DFT results

* Li₃TaZn₂As₄ (P4̄2m), spin-unpolarized: HSEsol computed band gap 1.7 eV
* Ca₂(O₂)Cl₂ (C2/m): DFT-HSE06 computed band gap 5.0 eV
* PbWO4 (I41/amd): DFT-HSE06 computed band gap 4.8 eV; vs lab value: PbWO4 (I41/a): optical gap 4.2 eV (room-temperature reflectance maximum)
* Ba₃LaLu₂ScO₉ (I4mm): DFT-HSE06 computed band gap 3.7 eV